r2SCAN gives cubic ZrP (space group Fm-3m) a bulk elastic modulus of 142 GPa. r2SCAN gives monoclinic NaFe2S3 (space group P2_1/m) a ΔH_f of -0.80 eV atom⁻¹. r2SCAN predicts that monoclinic Cs4Pb5 (space group P2_1) has a cell volume per atom of 50.1 Å3/atom. PBEsol predicts that monoclinic ErS2 (space group P2_1/c) has a density of 6.83 g/cm³. vdW-DF3-opt2 predicts that moschelite (HgI) (space group I4/mmm) has a density of 7.74 g/cm³ and a ΔE vs. competing phases of -39 meV per atom. Experiment gives it a density of 7.7 g/cm³ (tetragonal). HSE06 predicts that monoclinic AgMnP2S6 (space group C2) has a computed minimum direct energy gap of 0.50 eV. r²SCAN+U predicts that orthorhombic AgNiCoF6 (space group Cccm) has a density of 4.79 g/cm³. PBE gives Li13Sn2 (space group P-3m1) a cell volume per atom of 18.6 Å3/atom. PBE predicts that tetragonal BaCdTiS4 (space group I-4) has a computed energy gap of 1.35 eV. r2SCAN predicts that cubic SrCaAgZn (space group F-43m) has a density of 4.60 g/cm³, a cohesive energy per atom of 2.25 eV atom⁻¹ and a N(E_F) of 0.80 per eV per atom. r2SCAN gives Na7Fe3O4S4 (space group P-4) a density of 2.86 g/cm³, a ΔE vs. competing phases of 43 meV per atom and a cohesive energy per atom of 3.89 eV atom⁻¹. r2SCAN predicts that hexagonal NaCo4S5 (space group P-6m2) has a cell volume per atom of 16.0 Å3/atom. PBE gives ZrNbVB6 (space group P6mm) a shear modulus of 228 GPa and a Young's modulus of 532 GPa. r2SCAN gives tetragonal BeNiF5 (space group P4/n) a ΔH_f of -2.54 eV atom⁻¹. r2SCAN gives Ta3FeB3 (space group Cmcm) a largest atomic magnetic moment of 1.88 Bohr magnetons, a μ_0M_s of 0.00 T, an absolute DOS spin polarization at E_F of 0.0 % and an energetic preference for ferromagnetism over the lowest-lying alternative ordering of -6 meV per magnetic atom. r2SCAN predicts that monoclinic Cr3FeP4 (space group P2_1) has a cell volume per atom of 13.1 Å3/atom. r2SCAN gives tetragonal KBH4 (space group P4_2/nmc) an electronic part of the relative permittivity at the r²SCAN level of 2.28. r2SCAN gives orthorhombic Hf4Mn5Fe3 (space group Amm2) (remark: the magnetic order is undecided) a magnetic moment per atom of 0.94 μ_B/atom. r2SCAN predicts that cubic TlF3 (space group Fd-3m) has a shear modulus of 14 GPa and a Young's modulus of 36 GPa. PBE predicts that monoclinic Cs2CrO4 (space group C2/m) has a cell volume per atom of 22.9 Å3/atom. Experiment gives Cs2CrO4 (Pnma) a volume of 20.71 Å³/atom (diffraction). r2SCAN gives tetragonal Nb2NiC2 (space group I4/mmm) a magnetic moment per atom of 0.00 μ_B/atom. r²SCAN+D4 gives triclinic P2H4Cl2 (space group P-1) a cell volume per atom of 16.5 Å3/atom. r2SCAN predicts that hexagonal LiRhIn (space group P6_3/mmc) has a computed energy gap of 0.00 eV. PBE gives tetragonal Rb2CaH4 (space group I4/mmm) a ΔH_f of -0.32 eV atom⁻¹. r2SCAN predicts that rhombohedral FeMo(SO4)3 (space group R3) has a ΔH_f of -1.52 eV atom⁻¹. r²SCAN+D4 gives triclinic (C2N2SCl2)(Cl2) (space group P-1) a magnetic moment per atom of 0.00 μ_B/atom. r2SCAN predicts that rhombohedral B6P (space group R-3m) has a ΔH_f of -0.33 eV atom⁻¹. When it is measured, the formation enthalpy is -129.7 kJ/mol (298 K, from white phosphorus; uncertainty up to 25 kcal/mol; assumed Debye temperature used, vapour equilibrium). PBE predicts that trigonal YZrN2Cl (space group P3m1) has a ΔH_f of -1.80 eV atom⁻¹. r²SCAN+rVV10 gives orthorhombic TaO2F (space group Cmcm) a computed energy gap of 2.69 eV. Experimentally, TaO2F (perovskite-type with empty A site, Pm-3m) has a band gap of 4.1 eV (powder, diffuse reflectance). r2SCAN predicts that trigonal FeBe2H6 (space group P-31m) (no spin) has a cell volume per atom of 5.5 Å3/atom. DD-r²SCANH with spin-orbit coupling predicts that beta-HfNBr (space group R-3m) has a computed energy gap of 3.29 eV. r2SCAN predicts that tetragonal W4FeSi2B (space group I4/mcm) has a ΔH_f of -0.20 eV atom⁻¹.